| Crystal | Symmetry | Functional | Remark | Result | experiment |
|---|---|---|---|---|---|
| rhombohedral thorium osmium iridium boride (Th3Os3Ir4B2) | R3m | r²SCAN | - | maximum local magnetic moment 0.29 μ_B; μ_0M 0.09 T; Fermi-level spin polarization magnitude 9 %; magnetic energy difference ΔE = E_other − E_FM (lowest-energy other order) 4 meV per magnetic atom | - |
| tetragonal europium ruthenium silicide (EuRu2Si2) | I4/mmm | r²SCAN | - | maximum local magnetic moment 6.72 μ_B; μ_0M 0.94 T; Fermi-level spin polarization magnitude 51 %; magnetic energy difference ΔE = E_other − E_FM (lowest-energy other order) 29 meV per magnetic atom | - |
| monoclinic thallium manganese oxide (Tl2MnO3) | P21/m | r²SCAN+U | - | maximum local magnetic moment 2.56 μ_B; μ_0M 0.00 T; magnetic energy difference ΔE = E_other − E_FM (lowest-energy other order) -75 meV per magnetic atom | - |
| tetragonal cesium copper fluoride (Cs2CuF5) | I4/mmm | GGA-PBE | - | maximum local magnetic moment 1.04 μ_B; μ_0M 0.06 T; magnetic energy difference ΔE = E_other − E_FM (lowest-energy other order) 0.0 meV per magnetic atom | - |
| orthorhombic sodium manganese fluoride (Na2MnF4) | Pbam | r²SCAN | the magnetic order is undecided | maximum local magnetic moment 4.19 μ_B; μ_0M 0.00 T; magnetic energy difference ΔE = E_other − E_FM (lowest-energy other order) 0.0 meV per magnetic atom | - |
| KFeS2 | C2 | r²SCAN | - | maximum local magnetic moment 3.44 μ_B; μ_0M 0.00 T; magnetic energy difference ΔE = E_other − E_FM (lowest-energy other order) -409.4 meV per magnetic atom | KFeS2 (C2/c): ordered moment = 2.43 μB (powder, for Fe, neutron diffraction) |
| hexagonal strontium nickel arsenide (SrNiAs) | P63/mmc | r²SCAN | - | maximum local magnetic moment 0.20 μ_B; μ_0M 0.04 T; Fermi-level spin polarization magnitude 52 %; magnetic energy difference ΔE = E_other − E_FM (lowest-energy other order) 4 meV per magnetic atom | - |
| Na2Ti3Br8 | R-3m | r²SCAN+rVV10 | - | maximum local magnetic moment 1.56 μ_B; μ_0M 0.07 T; magnetic energy difference ΔE = E_other − E_FM (lowest-energy other order) -22 meV per magnetic atom | - |
| tetragonal barium chromium neptunium oxide (Ba2CrNpO6) | P4/mbm | r²SCAN | - | maximum local magnetic moment 2.42 μ_B; μ_0M 0.00 T; magnetic energy difference ΔE = E_other − E_FM (lowest-energy other order) -35 meV per magnetic atom | - |
| triclinic potassium chromium fluoride (K2Cr3F9) | P1 | r²SCAN+U | - | maximum local magnetic moment 3.04 μ_B; μ_0M 0.64 T | - |
| orthorhombic chromium cobalt silicide (CrCoSi) | Pnma | r²SCAN | - | maximum local magnetic moment 2.72 μ_B; μ_0M 0.00 T; magnetic energy difference ΔE = E_other − E_FM (lowest-energy other order) -255 meV per magnetic atom | - |
| Cs5Y3Cr2S10 | P-3m1 | r²SCAN+rVV10 | the magnetic order is undecided | maximum local magnetic moment 3.01 μ_B; μ_0M 0.00 T; magnetic energy difference ΔE = E_other − E_FM (lowest-energy other order) 0.0 meV per magnetic atom | - |
| orthorhombic Mn3(BO3)2 (manganese orthoborate) | Pnnm | r²SCAN+U | the magnetic order is undecided | maximum local magnetic moment 4.25 μ_B; μ_0M 0.00 T; magnetic energy difference ΔE = E_other − E_FM (lowest-energy other order) -20 meV per magnetic atom | - |
| Na3FePtO5 | C2/m | r²SCAN+U | the magnetic order is undecided | maximum local magnetic moment 3.98 μ_B; μ_0M 0.52 T; magnetic energy difference ΔE = E_other − E_FM (lowest-energy other order) 0.0 meV per magnetic atom | - |
| rhombohedral sodium gadolinium telluride (NaGdTe2) | R-3m | r²SCAN+rVV10 | - | maximum local magnetic moment 7.03 μ_B; μ_0M 0.00 T; magnetic energy difference ΔE = E_other − E_FM (lowest-energy other order) -1 meV per magnetic atom | - |
| monoclinic sodium manganese chloride (NaMnCl4) | P21/c | r²SCAN+U | - | maximum local magnetic moment 3.79 μ_B; μ_0M 0.33 T; magnetic energy difference ΔE = E_other − E_FM (lowest-energy other order) 2 meV per magnetic atom | - |
| tetragonal zirconium manganese nitride (ZrMn2N) | P4/mmm | r²SCAN+rVV10 | - | maximum local magnetic moment 3.67 μ_B; μ_0M 0.13 T; Fermi-level spin polarization magnitude 23 %; magnetic energy difference ΔE = E_other − E_FM (lowest-energy other order) -183.8 meV per magnetic atom | - |
| hexagonal VI3 (vanadium triiodide) | P63/mcm | r²SCAN+rVV10 | - | maximum local magnetic moment 1.96 μ_B | - |
| hexagonal Ti2Al intermetallic | P-6m2 | r²SCAN | - | maximum local magnetic moment 0.99 μ_B; μ_0M 0.20 T; Fermi-level spin polarization magnitude 47 %; magnetic energy difference ΔE = E_other − E_FM (lowest-energy other order) 26 meV per magnetic atom | - |
| kirschsteinite (FeCaSiO4) | - | r²SCAN+U | - | maximum local magnetic moment 3.52 μ_B; μ_0M 0.00 T; magnetic energy difference ΔE = E_other − E_FM (lowest-energy other order) -0.7 meV per magnetic atom | - |
| tetragonal barium iridium oxide (Ba2IrO4) | I4/mmm | r²SCAN+rVV10 | the magnetic order is undecided | maximum local magnetic moment 0.37 μ_B; μ_0M 0.09 T; Fermi-level spin polarization magnitude 27 %; magnetic energy difference ΔE = E_other − E_FM (lowest-energy other order) 0.0 meV per magnetic atom | ordered moment = 0.34 μB (for Ir, muon spin rotation) |
| tetragonal V2HPO4 | I41/amd | r²SCAN+rVV10 | - | maximum local magnetic moment 2.02 μ_B; μ_0M 0.00 T; magnetic energy difference ΔE = E_other − E_FM (lowest-energy other order) -221 meV per magnetic atom | - |
| Li3CrCl6 | C2/m | r²SCAN+rVV10 | the magnetic order is undecided | maximum local magnetic moment 2.70 μ_B; μ_0M 0.00 T; magnetic energy difference ΔE = E_other − E_FM (lowest-energy other order) 0.0 meV per magnetic atom | - |
| monoclinic lithium chromium vanadium oxide (LiCrVO4) | P2/m | r²SCAN+U | - | maximum local magnetic moment 2.37 μ_B; μ_0M 0.00 T; magnetic energy difference ΔE = E_other − E_FM (lowest-energy other order) -8.5 meV per magnetic atom | - |